compound & space group & case & functional & remark & result & observed \\
\hline
Hf3Zr & Pmm2 & - & MACE-MPA-0 (machine-learned potential) & - & formation energy from the elements 0.00 eV per atom & - \\
SrSiS2F2 & Pmn21 & - & rev-vdW-DF2 & - & average volume per atom 20.2 Å³/atom & - \\
SnZrTe$_{4}$ & P3m1, #156 & +1.6% biaxial strain in the (0001) plane & PBE+D3(BJ) & - & length of lattice vector a 4.067 Å; unit-cell parameter c 12.92 Å; volumetric mass density 6.460 g cm⁻³; average nearest-neighbor distance ⟨d$_{NN}$⟩ 2.933 Å; minimum first-shell distance around Te 2.918 Å; longest Te–neighbour distance in the first coordination sphere 2.956 Å & - \\
ordered GeS$_{0.5}$Te$_{0.5}$ & Pm, #6 & -1% biaxial strain in the (001) plane & MACE-MPA-0 (machine-learned potential) & - & average volume per atom 24.8 Å³/atom & - \\
Co2OTe & P3m1 & - & DFT (PBE) & - & DOS near E$_{F}$ (about ±0.2 eV) 0.614 states/eV per atom; mean Fermi speed 2.058 10⁵ m/s; near-E$_{F}$ spin polarization -24.37 %; largest atomic spin magnetic moment 2.233 μ_B & - \\
Sr & Im$\bar{3}$m, #229 & - & DFT (PBEsol) & - & second-order elastic constant C$_{44}$ 15.20 GPa; ν$_{VRH}$ 0.266 & Sr (fcc, Fm-3m): Poisson's ratio = 0.28 (polycrystal) \\
GaAl2As3 & Cmcm & at 6 GPa & MS2 & - & calculated bandgap 0.00 eV & - \\
Ni$_{8}$PI & P$\bar{4}$, #81 & - & PET-OMat-S (machine-learned potential) & - & formation energy from the elements 0.09 eV per atom & - \\
Ga$_{4}$SnSe$_{7}$ & Pc, #7 & +1% uniaxial strain along [001] & HSE06@PBE & - & calculated smallest direct gap 2.592 eV & unstrained Ga4SnSe7 (Pc): band gap = 2.55 eV \\
MgZnO2 & P-3m1 & +2.4% uniaxial strain along [11-20] & PET-MAD-S 1.6 (machine-learned potential) & - & average volume per atom 9.6 Å³/atom & - \\
HgCd$_{2}$Te$_{3}$ & I$\bar{4}$m2, #119 & -2.4% biaxial strain in the (001) plane, other dimensions held & PET-OMAD-S (machine-learned potential) & without LO-TO splitting & highest Γ-point phonon frequency 160 cm^-1 & - \\
InCu$_{2}$Ag$_{3}$ & P$\bar{6}$m2, #187 & +1.5% biaxial strain in the (0001) plane & PW91 & - & average in-plane normal stress (+ tensile, − compressive) 2.330 GPa & - \\
GeO & - & 2D sheet & DFT (r2SCAN) & - & average nearest-neighbor distance ⟨d$_{NN}$⟩ 2.064 Å; thickness between the outermost atoms 2.112 Å; length of lattice vector a 3.546 Å; average nearest-neighbor distance at the 4-coordinate Ge site 2.064 Å & - \\
YCl & F$\bar{4}$3m, #216 & - & r2SCAN+rVV10 & - & average volume per atom 29.6 Å³/atom & - \\
AlAg & P3m1, #156 & - & optB86b-vdW & - & DOS near E$_{F}$ (about ±0.2 eV) 0.288 states/eV per atom & - \\
ordered Sc$_{0.8}$In$_{0.2}$N & R$\bar{3}$m, #166 & - & DFT (PBE) & - & lowest q = 0 optical phonon frequency ν$_{opt}$ (minus sign if imaginary) 94.51 cm^-1 & - \\